Computed values

HSE06@PBE predicts that HfZr3O8 (P1) (+1.5% uniaxial strain along [001]) has a theoretical band gap Eg of 5.67 eV.
r2SCAN gives a sheet of TaS2 a N(E) within ~0.2 eV of EF of 0.731 states/eV per atom and an in-plane ⟨Y2D⟩ of 112.2 N/m.
PBE gives Pd2PtTiGe2 (P2/m) a ρ_calc of 10.60 g/cm^3, an average nearest-neighbor distance of 2.646 Å, a lattice constant a of 5.912 Å, a unit-cell parameter b of 4.035 Å, a unit cell dimension c of 8.416 Å and a cell angle beta (conventional cell) of 110.3 deg.
Measurements on NaFeO2 (P41212) find a = 5.631, c = 7.377 Å (γ, 1373 K, neutron powder diffraction). Measurements on NaFeO2 (phase not stated) find a density of 4.05 g/cm³. PBEsol gives gamma-sodium ferrite a lattice constant a of 5.557 Å, a unit cell dimension c of 7.079 Å, a ρ_calc of 3.368 g/cm^3 and an average nearest-neighbor distance of 1.954 Å.
PBE predicts that RhCo2Ni (Pmm2) has a net magnetization of 1.21 μB per atom.
LDA predicts that a 2D sheet of Sn2SiTe4Se2 has a vacuum work function of 5.46 eV.
Stillinger-Weber (force field) predicts that Hg8S5Se3 (P3m1) has a cell volume per atom of 26.2 Å^3/atom.
PET-OMat-S (machine-learned potential) predicts that SnSc2BaO6 (R32) (remark: without LO-TO splitting) has a highest optical phonon frequency at Γ of 710 cm-1.
PBEsol predicts that NiCoFe2 (P4/mmm) (-1% biaxial strain in the (001) plane) has a lattice constant a of 2.841 Å, a unit cell dimension c of 5.418 Å, a ρ_calc of 8.708 g/cm^3, an average nearest-neighbor distance of 2.420 Å, a minimum first-shell distance around Co of 2.418 Å and a distance from cobalt to the furthest atom in its first coordination sphere of 2.841 Å.
PBEsol predicts that Au4PbSiP4 (Amm2) has an enthalpy of formation of -0.04 eV/atom.
MACE-MPA-0 (machine-learned potential) predicts that LiPt2Fe (P4/mmm) (remark: not the ground state) has a Hill-averaged shear modulus GH of 62.50 GPa, a Hill-averaged Young's modulus of 165.9 GPa, an elastic stiffness constant C11 of 240.3 GPa, an elastic stiffness constant C12 of 111.8 GPa, an elastic stiffness constant C13 of 141.9 GPa and an elastic stiffness constant C33 of 176.0 GPa.
As measured, unstrained ZnSe (wurtzite, P63mc) has a band gap of 2.8 eV (300 K, direct). HSE06@PBE predicts that wurtzite zinc(II) selenide (P6_3mc) (+1.2% biaxial strain in the (10-10) plane) has a theoretical band gap Eg of 2.01 eV.
r2SCAN+D3(BJ) predicts that In3Mg (Pm-3m) (on the lattice of NaIn3) has a N(E) within ~0.2 eV of EF of 0.359 states/eV per atom.
optB88-vdW predicts that AlGaP2 (P3m1) has a reciprocal of the direction-averaged inverse hole effective mass of 0.306 m_0.
PBEsol gives ZrTaTi6Si8 (Pmm2) an enthalpy of formation of -0.57 eV/atom.
In the lab, PdSi (MnP type, Pnma) at ambient pressure shows a density of 7.693 g/cm³ (X-ray density). PBEsol predicts that palladium monosilicide (PdSi) (Pmmn) (at 1.5 GPa) has a ρ_calc of 8.065 g/cm^3, an average nearest-neighbor distance of 2.456 Å and a shortest interatomic distance involving Pd of 2.456 Å.
WC gives ReMoS4 (P-6m2) (at 4 GPa) a N(E) within ~0.2 eV of EF of 0.470 states/eV per atom.
HSE06@PBE predicts that CdZn5O6 (Cm) has a theoretical direct gap Eg,dir of 2.047 eV.
vdW-DF2 gives VMoS3Se (P3m1) (remark: doubtful: it includes the strain energy of another functional's geometry) an enthalpy of formation of -0.82 eV/atom.
MACE-MPA-0 (machine-learned potential) gives In2Cu3ScO6 (C2/m) a cell volume per atom of 14.0 Å^3/atom.
PBEsol gives SnAu2Ag (Pmm2) (+2.4% uniaxial strain along [010]) a cell volume per atom of 18.4 Å^3/atom.
In the lab, unstrained CuAlCl4 (P-42c) shows an optical gap of 4.39 eV (powder, diffuse reflectance). PBEsol gives CuAlCl4 (P-42c) (+1% uniaxial strain along [001]) a theoretical band gap Eg of 2.61 eV.
PBEsol predicts that Al2GaGdO6 (Cm) has an electron band mass of 0.37 m_0.
r2SCAN gives Al2Ga3As5 (R3m) an electron band mass of 0.08 m_0.